Computed values

Within r²SCAN50, Cl5K2Ni [No. 107] is found to have a volume of 27.8 Å³/atom. Ir5Ta4 [No. 139] was studied in DFT (PBEsol), where its volume equals 15.6 Å³/atom. BiSb3Se6 [P21/m] was studied in DFT (PBEsol), where its volume equals 27.4 Å³/atom. MoTa3W2 [No. 123] was studied in MACE-MPA-0 (machine-learned potential), where its volume equals 17.0 Å³/atom. gamma-CsPbI3 [Pnma] was studied in PET-MAD-S 1.6 (machine-learned potential), where its volume equals 46.1 Å³/atom. As measured, CsPbI3 (Pnma) has a volume of 44.51 Å³/atom (295 K, diffraction). Cs4O5Sb2 [No. 8] was studied in DFT (PBEsol), where its volume equals 26.6 Å³/atom. ordered Zn0.5Cd0.5S0.75Se0.25 [No. 25] was studied in HSE06 hybrid DFT, where its volume equals 23.4 Å³/atom. Sr4Te3 [R-3m] was studied in r2SCAN meta-GGA, where its volume equals 41.5 Å³/atom. Within DFT (PBEsol), Co4Hf2Si4Zr [No. 71] is found to have a volume of 13.6 Å³/atom. SiSe [Cmc21] was studied in r²SCAN+D4, where its volume equals 24.5 Å³/atom. Within DFT (PBEsol), Hg3Pd4Ta2 [No. 12] is found to have a volume of 16.7 Å³/atom. Co4FeGe [No. 12] was studied in DFT (PBEsol), where its volume equals 10.9 Å³/atom.